Computed values

- MnFe3 (C2/m), at 2 GPa: PET-OMat-S (machine-learned potential) atomic volume 10 Å3/atom
- VBiBa₂O₆ (P4/mmm): CHGNet 0.3.0 (machine-learned potential) (remark: without LO-TO splitting) highest optical phonon frequency at Γ 659 1/cm
- MoWS₄ (P6̄m2), +2.25% biaxial strain in the (0001) plane, other dimensions held: HSEsol theoretical VBM–CBM gap 1.1 eV [measured: unstrained MoWS4 (alloy, P63/mmc): band gap 1.4 eV (photoluminescence at ambient conditions)]
- TiSiO₄ (Pmc2₁): r2SCAN meta-GGA (remark: doubtful) conduction-band effective mass 2.16 m₀